Crystal  Symmetry  System  Functional  Remark  Result  lab value
orthorhombic KSnI2Br  Amm2  at 6 GPa  DFT (r2SCAN)  -  longest distance from Br to its first shell of neighbours 3.485 Å; change in volume -21.23 %  -
rhombohedral molybdenum cobalt palladium silicide Mo2CoPdSi2  R-3m  on the lattice of Mo2CoNiSi2  DFT (r2SCAN)  -  density of states within about 0.2 eV of the Fermi level 0.666 states/eV per atom  -
orthorhombic BaMnPbBi intermetallic  Imm2  -  PET-OMat-S (machine-learned potential)  doubtful: it relaxed to a cell whose proportions differ from the given one's by over 8%; without LO-TO splitting  highest zone-center phonon frequency 169 cm⁻¹  -
tetragonal LuBi2O4Cl  P4/mmm  -0.5% biaxial strain in the (001) plane  PET-OMat-S+D3(BJ) (machine-learned potential)  -  energy relative to the unstrained cell 0.639 meV/atom; mean in-plane stress, positive in tension -1.283 GPa  -
InSbTe3  -  sheet, -2% uniaxial strain along a shortest lattice vector  DFT-PBE  doubtful: the cells may differ in a second way, such as a distortion that only some of them made, so their differences needn't come from the stated change  electron affinity 4.54 eV  -
cuprite (red copper oxide)  -  -1.5% uniaxial strain along [111]  DFT-PBEsol  -  energy relative to the unstrained cell 0.129 meV/atom; uniaxial stress, positive in tension -0.124 GPa  -
niobium indium carbide MAX phase  -  +0.75% biaxial strain in the (11-20) plane  DFT (r2SCAN)  -  volume 16.0 Å³ per atom  -
hexagonal tungsten monocarbide  P63/mmc  at 10 GPa  DFT (r2SCAN)  -  volume 10.2 Å³ per atom  WC (P-6m2) at ambient pressure: volume 10.32 Å³/atom (diffraction)
monoclinic Ir7Ni intermetallic  C2/m  -1.2% biaxial strain in the (100) plane  DFT-PBEsol  -  longest distance from Ir to its first shell of neighbours 2.698 Å; strain normal to the (100) plane 0.677 %  -
GeSiC2  P3m1  -  GW (G0W0@PBE)  -  calculated smallest direct gap 3.961 eV  -
monoclinic tungsten molybdenum sulfide WMoS4  Pm  -  GFN1-xTB (tight binding)  -  volume 17.2 Å³ per atom  -
monoclinic TaW3Se6Te2  Pm  -  PW91  -  calculated band gap 0.00 eV  -
cubic carbon dioxide  Fm-3m  -  DFT (r2SCAN)  -  volume 7.4 Å³ per atom  CO2 (Pa-3): volume 14.82 Å³/atom (150 K, diffraction)
orthorhombic Mn3Co intermetallic  Cmmm  -  DFT (LDA)  -  mean Fermi velocity 2.066 10⁵ m/s; spin polarisation near the Fermi level 2.90 %; largest spin moment on one atom 1.252 μB  -
tetragonal strontium calcium fluoride SrCaF4  P4/mmm  -  DFT-PBE  without LO-TO splitting  highest zone-center phonon frequency 362 cm⁻¹  -
delta′-dititanium nitride  -  +1.5% biaxial strain in the (001) plane, other dimensions held  GFN1-xTB (tight binding)  -  energy relative to the unstrained cell 8.301 meV/atom; mean in-plane stress, positive in tension 6.047 GPa  -
tetragonal barium zirconium tin oxide Ba3ZrSn2O9  P4/mmm  -  HSE06@PBE  -  calculated smallest direct gap 3.554 eV  -
tetragonal lead zirconate titanate 50/50  P4/mmm  -  DFT-PBE  -  lattice constant a 5.749 Å; lattice constant c 4.108 Å; density 7.945 g/cm³; mean distance to the nearest neighbour 2.174 Å  -
tetragonal GeSi4C5  I-4m2  +1.6% biaxial strain in the (001) plane  DFT-PBE  -  volume 11.0 Å³ per atom  -
Mo4S6TeSe  -  2D slab, -1.5% biaxial strain in its plane  GFN1-xTB (tight binding)  -  calculated band gap 1.55 eV  -
Ta2O5  Pbam  -  HSE06@PBE  -  calculated band gap 4.86 eV  Ta2O5 (phase not stated): band gap 4.2 eV (300 K)
trigonal Mo2S3Te  P3m1  P3m1 order with 14% unlike pairs  rev-vdW-DF2  -  volume 19.5 Å³ per atom  -
CdHg2Zn3Se6  Cm  -  PBE+D3  -  formation energy -0.48 eV per atom  -
CoFe2O4  Fd-3m  at 20 GPa  DFT-PBEsol  -  calculated band gap 0.00 eV  -